Within r2SCAN+rVV10, TiPtS2Se2 (C2/m) is found to have a lowest zone-centre optic mode frequency (negative when imaginary) of -181.5 cm^-1. Within r2SCAN+D3(BJ)-ATM, NaN3 (I4/mcm) is found to have a lowest zone-centre optic mode frequency (negative when imaginary) of 133.3 cm^-1, an average high-frequency dielectric constant of 2.730, a zero-frequency electronic refractive index (directional average) of 1.652 and a double refraction (ne − no) of -0.299. In the lab, NaN3 (R-3m) shows an electronic permittivity of 2.2, a refractive index of 1.38 (in the basal plane) and a size of the birefringence of 0.36 (at 589 nm). Within PBEsol, Zr2CoNi (P21/m) (+1% biaxial strain in the (001) plane) is found to have a lowest zone-centre optic mode frequency (negative when imaginary) of 91.35 cm^-1. KNaLiSb (R3m) was studied in PBEsol, where its lowest zone-centre optic mode frequency (negative when imaginary) equals 84.08 cm^-1. Within PBEsol, Ba3CaFe2S9 (P3m1) (remark: not the ground state) is found to have a lowest zone-centre optic mode frequency (negative when imaginary) of -140.0 cm^-1. kesterite Cu2ZnSnSe4 (I-4) (-2% uniaxial strain parallel to [001]) was studied in PBEsol, where its lowest zone-centre optic mode frequency (negative when imaginary) equals 57.17 cm^-1, its average lattice thermal conductivity at room temperature equals 7.277 W/mK, its phonon thermal conductivity perpendicular to the c-axis at room temperature equals 7.379 W/mK, its κL,c(300 K) equals 7.072 W/mK and its average lattice thermal conductivity of the isotopically pure crystal at room temperature equals 7.375 W/mK. Experimentally, unstrained Cu2ZnSnSe4 (I-4) has a thermal conductivity of 3.2 W/(m K) and a thermal conductivity of 3.3 W/(m K) (300 K). B2 TiRu (Pm-3m) (uniaxially strained by -4.5% along [111], zero transverse strain) was studied in PBEsol, where its lowest zone-centre optic mode frequency (negative when imaginary) equals 244.1 cm^-1. In2BiSbS6 (Pmn21) (under biaxial strain of +1.5% in the (100) plane) was studied in r2SCAN, where its lowest zone-centre optic mode frequency (negative when imaginary) equals 21.80 cm^-1. SeOF2 (P21/m) was studied in rVV10, where its lowest zone-centre optic mode frequency (negative when imaginary) equals 58.23 cm^-1. CsMnAs (P4/nmm) was studied in r2SCAN+D3(BJ) (remark: not the ground state; doubtful: it relaxed to a cell whose proportions differ from the given one's by over 8%), where its lowest zone-centre optic mode frequency (negative when imaginary) equals 44.32 cm^-1. B8P5Sb3 (Pm) was studied in PBEsol, where its lowest zone-centre optic mode frequency (negative when imaginary) equals 84.11 cm^-1. ordered BBr0.5I2.5 (Pm) (at p = 2 GPa) was studied in optB88-vdW, where its lowest zone-centre optic mode frequency (negative when imaginary) equals 43.46 cm^-1. Ca3ZnO (Pm-3m) was studied in SevenNet-0 (machine-learned potential), where its lowest zone-centre optic mode frequency (negative when imaginary) equals 60.98 cm^-1. open-framework Si (Si24) (Cmcm) (-1.6% uniaxial strain parallel to [010]) was studied in SevenNet-l3i5 (machine-learned potential), where its lowest zone-centre optic mode frequency (negative when imaginary) equals 56.39 cm^-1. Within PBEsol, CuAl2-type Ta2Ni (I4/mcm) ((100) plane strained biaxially by +2%, remaining dimensions unchanged) is found to have a lowest zone-centre optic mode frequency (negative when imaginary) of 71.95 cm^-1. Co3Al (Fm-3m) was studied in rev-vdW-DF2, where its lowest zone-centre optic mode frequency (negative when imaginary) equals 236.5 cm^-1. Within LDA, CV2 (P-3m1) (+2.4% uniaxial strain along [11-20], other dimensions held) is found to have a lowest zone-centre optic mode frequency (negative when imaginary) of 212.1 cm^-1. ordered In0.6Ga0.2Al0.2Sb (R3m) was studied in PET-OMAD-S (machine-learned potential), where its lowest zone-centre optic mode frequency (negative when imaginary) equals 28.19 cm^-1. CsOsF6 (R-3m) (+3.6% shear deformation between [1-100] and [11-20]) was studied in r2SCAN, where its lowest zone-centre optic mode frequency (negative when imaginary) equals -38.86 cm^-1. Within PBEsol, ordered K1.5Na0.5S (P-4m2) is found to have a lowest zone-centre optic mode frequency (negative when imaginary) of 74.37 cm^-1, an average high-frequency dielectric constant of 3.289, a zero-frequency electronic refractive index (directional average) of 1.814 and a double refraction (ne − no) of -0.001. Within r2SCAN, D03 Fe3Ga (+4.5% shear deformation between [001] and [110]) is found to have a lowest zone-centre optic mode frequency (negative when imaginary) of 187.1 cm^-1. Within r2SCAN, Sr2Ca2AsS2Cl (Imm2) is found to have a lowest zone-centre optic mode frequency (negative when imaginary) of 85.77 cm^-1, an average high-frequency dielectric constant of 5.031 and a zero-frequency electronic refractive index (directional average) of 2.243. Within r2SCAN, TiRhCu (C2/c) is found to have a lowest zone-centre optic mode frequency (negative when imaginary) of 62.99 cm^-1. Zn3Al5 (Cmmm) was studied in PBEsol, where its lowest zone-centre optic mode frequency (negative when imaginary) equals 84.64 cm^-1, its electron-phonon coupling strength λ equals 0.502 and its 300 K electron mean free path equals 14.69 nm.